Calculated properties

In experiments on bulk SiO2 (P42/mnm), the optical gap is 8.75 eV (single crystal, 290 K, optical absorption threshold). Calculations on the (001) surface of α-cristobalite SiO2 (P41212) (7.1 Å film) with HSE06@PBE yield a theoretical lowest direct bandgap of 5.373 eV.
With r2SCAN, we obtain for a neutral vacant nitrogen site in Li4NF (I4_1/a, #88) (24 atoms per supercell, pure elements as reference) (remark: doubtful: it includes the strain energy of another functional's geometry) an E_f of 4.27 eV.
Calculations on the (0 1 0) face of AuCu3Sn4 (C2/m, #12) (t_film = 8.5 Å) with PBE yield a DOS within ~0.2 eV of EF of 0.456 states/eV per atom.
With PBEsol, we obtain for a neutral vacant nitrogen site (site 5 of 5) in Hf2Zr4CN5 (P3m1, #156) (36-atom supercell) a mean outward NN displacement Δr around the defect of 0.062 angstrom and a maximum displacement of a host atom from its unrelaxed position of 0.069 angstrom.